According to rVV10, a 2D form of CdI2-type magnesium diiodide (1 monolayer) has an electron affinity χ of 3.0 eV. At the PBE+D3(BJ) level, sodium hexachloroniobate(V) [P2_1/c] shows an average volume per atom of 26 A^3/atom. Experiment gives it a volume of 26.04 Å³/atom (diffraction). At the PBEsol level, the N3 Nb2 Ta1 (11-20) surface [P-6m2] (5.9 Å thick film) shows a specific surface energy of 3.2 J/m2. According to PBEsol, a (001) film of AuGa (about 9 Å thick, with Zn for the outermost Ga) has an average nearest-neighbor distance ⟨d_NN⟩ of 2.568 angstrom, a thickness excluding van der Waals radii of 7.942 angstrom and a nearest-neighbor distance between a substituted site and the rest of the film of 2.523 angstrom.